Q: What does AM05 give for Zn4CuO5 [Immm]?
A: The near-Fermi-level density of states (DOS, window half-width ≈ 0.2 eV) is 0.306 states/eV per atom, the spin polarization around the Fermi energy is -38.08 % and the maximum spin magnetic moment on a single atom is 0.363 μB.

Q: What does r²SCAN+D3(BJ) give for TiZrHfSe6 [Cm] (same cell size and shape as HfZrTiS6)?
A: The near-Fermi-level density of states (DOS, window half-width ≈ 0.2 eV) is 0.128 states/eV per atom.

Q: What does r2SCAN give for Ga4AgPd3Ca2 [P-4m2]?
A: The near-Fermi-level density of states (DOS, window half-width ≈ 0.2 eV) is 0.500 states/eV per atom.

Q: What does LDA give for Sn3GaMg4Ba2 [P-4m2]?
A: The near-Fermi-level density of states (DOS, window half-width ≈ 0.2 eV) is 0.390 states/eV per atom.

Measurements on NpSe (Fm-3m) find an ordered moment of 1.3 μB (for Np).
Task: estimate the r2SCAN result for NpSe [Fm-3m].
Answer: near-Fermi-level density of states (DOS, window half-width ≈ 0.2 eV) 2.091 states/eV per atom, mean magnitude of the group velocity on the Fermi surface 1.374 10⁵ m/s, spin polarization around the Fermi energy 80.60 % and maximum spin magnetic moment on a single atom 3.875 μB

Q: What does r2SCAN give for SnPd4Ag [F-43m] (same cell size and shape as AgCu4Sn)?
A: The near-Fermi-level density of states (DOS, window half-width ≈ 0.2 eV) is 0.486 states/eV per atom, the Hill shear modulus is 71.35 GPa, the Hill-averaged Young's modulus is 200.2 GPa, the elastic stiffness c11 is 413.8 GPa, the elastic stiffness c12 is 308.9 GPa and the elastic stiffness c44 is 87.65 GPa.

Q: What does r²SCAN-L give for Fe6BP2 [P-62m] (FM ordering)?
A: The near-Fermi-level density of states (DOS, window half-width ≈ 0.2 eV) is 0.547 states/eV per atom, the spin polarization around the Fermi energy is -69.59 % and the maximum spin magnetic moment on a single atom is 2.224 μB.

Q: What does PBEsol give for AgFe2Se2 [I4/mmm] (same cell size and shape as Fe2TlSe2)?
A: The near-Fermi-level density of states (DOS, window half-width ≈ 0.2 eV) is 0.786 states/eV per atom, the spin polarization around the Fermi energy is 6.60 %, the maximum spin magnetic moment on a single atom is 2.570 μB, the spin-orbit-induced magnetic anisotropy energy (positive for an easy axis) is 0.155 meV atom⁻¹, the MAE per unit volume (positive for easy-axis anisotropy) is 1.267 MJ/m³ and the orbital magnetic moment of the most magnetic element is 0.075 μB.

Q: What does rev-vdW-DF2 give for MnTiTe4 [C2/m] (under biaxial strain of +1.6% in the (100) plane, other dimensions fixed)?
A: The near-Fermi-level density of states (DOS, window half-width ≈ 0.2 eV) is 0.609 states/eV per atom, the spin polarization around the Fermi energy is 19.48 %, the maximum spin magnetic moment on a single atom is 3.077 μB, the E_strained − E_unstrained is 2.830 meV atom⁻¹ and the average in-plane normal stress (+ tensile, − compressive) is 1.097 GPa.

Task: estimate the LDA result for BiSc4Se3 [I4/mmm].
Answer: near-Fermi-level density of states (DOS, window half-width ≈ 0.2 eV) 0.571 states/eV per atom

Task: estimate the r2SCAN result for SnIn2Pt6Sb [P-6m2].
Answer: near-Fermi-level density of states (DOS, window half-width ≈ 0.2 eV) 0.420 states/eV per atom

Task: estimate the PBEsol result for WIr2 [C2/m].
Answer: near-Fermi-level density of states (DOS, window half-width ≈ 0.2 eV) 0.781 states/eV per atom